{"formula": "GaAl2N3", "sg": "P31m, no. 157", "xc": "r2SCAN", "calculated Eg [eV]": 3.96, "measured": "GaAl2N3 (alloy, P63mc): band gap 4.87 eV (film, optical transmittance and reflectance)"}
{"formula": "SnS2", "sg": "R-3m, no. 166", "case": "isolated sheet, 1 layer", "xc": "HSE12s", "calculated direct gap Eg,dir [eV]": 2.801, "measured": "bulk SnS2 (P-3m1): smallest direct gap 2.88 eV (optical measurement)"}